Simulation summary

We ran LDA on rock-salt cesium fluoride (space group Fm-3m) (+4.5% isotropic strain within the (001) plane) and found that its mean atomic volume is 26.1 Å³/atom. As measured, unstrained CsF (Fm-3m) has a volume of 27.11 Å³/atom (diffraction).
We ran SevenNet-l3i5 (machine-learned potential) on Mo₂GeSn (space group P3m1) (remark: without LO-TO splitting) and found that its highest optical phonon frequency at Γ is 264 cm⁻¹.
We ran PBEsol on EuMg2Bi2 (space group P-3m1) (+2.4% biaxial strain in the (0001) plane, other dimensions held) and found that its magnetization M is 1.40 μB per atom. Experimentally, unstrained EuMg2Bi2 (trigonal CaAl2Si2-type, P-3m1) has a saturation moment per atom of 1.36 μB (single crystal, 2 K, SQUID magnetometry).
When SnPbSeTe (space group P2₁/m) is calculated with HSE06 (remark: doubtful: the step to a band edge, which was taken from another method's bands, may not hold here), the calculated E_gap is 0.31 eV.
When Cu3TaAs2I2 (space group Cmm2) (-0.75% biaxial strain in the (010) plane) is calculated with PBEsol, the hole effective mass (harmonic mean over directions) is 0.414 m0, the energy difference ΔE with respect to the unstrained lattice is 0.757 meV per atom and the half-trace of the in-plane stress tensor (compression negative) is -0.620 GPa.
When Li2TaSbO6 (space group P4/m) is calculated with HSE06@PBE, the calculated E_gap is 3.32 eV.
We ran PBE on Cd₄Se₃S (space group P-43m) (+1% isotropic strain within the (001) plane) and found that its calculated E_gap is 0.54 eV.
We ran r2SCAN on rutile hafnium oxide (+3.6% [100] uniaxial strain, lateral dimensions fixed) and found that its mean electronic dielectric constant ε∞ is 4.351. Experiment gives unstrained HfO2 (phase not stated) an electronic permittivity of 4 (refractive index squared).
We ran PET-OMat-S (machine-learned potential) on CsScCl3 (space group P63/mmc) and found that its formation energy is -2.16 eV/atom.
We ran MACE-MPA-0 (machine-learned potential) on ZrCo₂H₄ (space group I4₁/a) and found that its B0 is 167 GPa.
We ran PBEsol on vacancy-ordered double perovskite Rb2PtBr6 (space group Fm-3m) and found that its calculated E_gap is 1.04 eV.
When Tl2SrPbI6 (space group C2/m) (-4.5% biaxial strain in the (001) plane, other dimensions held) is calculated with r2SCAN, the calculated lowest direct bandgap is 2.863 eV.